Simulation summary

Crystal, Space group, Case, measured, Method, Remark, Calculated band gap [eV]
Ru₂ThB₂(001) slab, Fddd, 5.0 Å slab, -, r2SCAN, -, 0.00
InTe, R3m, -, "InTe (tetragonal TlSe-type, I4/mcm): band gap 0.4 eV (77 K, scanning tunnelling spectroscopy)", PBE+D3(BJ), -, 0.20
orthorhombic MgSiN₂(100) slab, -, 7.9 Å slab, "bulk MgSiN2 (wurtzite-type superstructure, orthorhombic, Pna21): band gap 5.6 eV (powder, X-ray absorption and emission spectroscopy)", PBE0@PBE, -, 4.20
In2AlN3, Cm, -, -, r²SCAN+D3(BJ)-ATM, -, 1.10
NbYO₄(001) slab, P2/c, 7.9 Å slab, bulk NbYO4 (C2/c): optical gap 4.3 eV (luminescence excitation spectrum), r2SCAN, -, 4.01
Al₂GaScP₄(110) slab, P4/mmm, 5.2 Å slab, -, r2SCAN, -, 0.00
rutile TiO₂(001) slab, P4₂/mnm, 5.9 Å slab, "bulk TiO2 (rutile, P42/mnm): band gap 3.0 eV (bulk)", HSEsol, -, 4.21
Zn₃Sc(0001) slab, P6₃/mmc, 8.8 Å slab, -, PBE, -, 0.00
wurtzite ZnSe, P6₃mc, -, band gap 2.8 eV (wurtzite), PBEsol+D3(BJ), -, 1.24
hexagonal BiNa₃(0001) slab, P6₃/mmc, 19.3 Å slab, "BiNa3 (P63/mmc): band gap 0.3 eV (film, 2 layers, 5 K, scanning tunnelling spectroscopy)", LDA, doubtful: so small a gap may close between the k-points, 0.08
Si(001) slab, -, 5.4 Å thick hydrogen-passivated film, "bulk Si (diamond cubic, Fd-3m): band gap 1.1 eV", PBE, -, 2.01
Ba₃Cs, Fm-3m, -, -, PBEsol, -, 0.00
Ru2GeSi, P21, -, "RuSi0.5Ge0.5 (alloy, P213): band gap 0.2 eV (electrical transport)", PBE0+D3(BJ), "doubtful: the step to a band edge, which was taken from another method's bands, may not hold here", 1.23
SnGeSeTe, Pmc21, "sheet, 2 layers", -, LDA, -, 0.70
Li₂ClF(110) slab, P4/mmm, 11.8 Å slab, -, HSE06+D3(BJ), "doubtful: the cells may differ in a second way, such as a distortion that only some of them made, so their differences needn't come from the stated change", 7.55
Al₄GaSb₅, Imm2, -, "Al0.8Ga0.2Sb (alloy, F-43m): band gap 1.49 eV (300 K, cast ingot, p-type 8.6e17 to 2.8e18 cm-3, optical)", revTPSS, -, 1.05
monoclinic GaInO₃, C2/m, -, "band gap 3.3 eV (β-Ga2O3 type, approximate)", r2SCAN, -, 2.34
beta-Ge₃N₄, P6₃/m, -, -, HSE06+D3(BJ), -, 3.23
LiSi2N3, -, "(110) film, about 9 Å thick (on the ordered crystal's own axes), with Ag for the outermost Li", -, PBE, -, 1.88
Cd2HgSeTe2, P3m1, "(11-20) surface, 6.8 Å film", -, HSE06, -, 1.82
Bi3SbTe6, Cm, "sheet, 2 layers", -, LDA, -, 0.48
pyrite-type RuTe₂, -, -, "band gap 0.39 eV (single crystal, optical absorption)", PBE0@PBE, "doubtful: the step to a band edge, which was taken from another method's bands, may not hold here", 1.38
NaAgP4Bi2Se12, P1, -, -, PBE, -, 1.71
monoclinic KO₃Cl(010) slab, -, 5.6 Å slab, bulk KO3Cl (P21/m): band gap 8.0 eV (reflection and photoemission yield spectra), PBEsol, -, 5.57
ZrSnS4, P2/m, "sheet, 4 layers", -, HSE06, -, 0.82
TaBiSe₄, P2/m, -, -, PBE+D3(BJ), -, 0.00
Sn₂Ti₂S₅Se₃, Pm, -, -, r²SCAN+rVV10, -, 0.00
B1 TiC(001) slab, -, 6.4 Å slab, -, r²SCAN+rVV10, -, 0.00
SnKCsCl₆, F-43m, -, -, PBE0@PBE, -, 4.63
Ga₈P₇Sb, Cm, -, -, rSCAN, -, 0.61
β-Si₃N₄(0001) slab, -, 7.3 Å slab, bulk Si3N4 (amorphous): band gap 5.0 eV (298 K), HSE06, -, 3.13
Nb5VAs2, P-4m2, -, -, r2SCAN, -, 0.00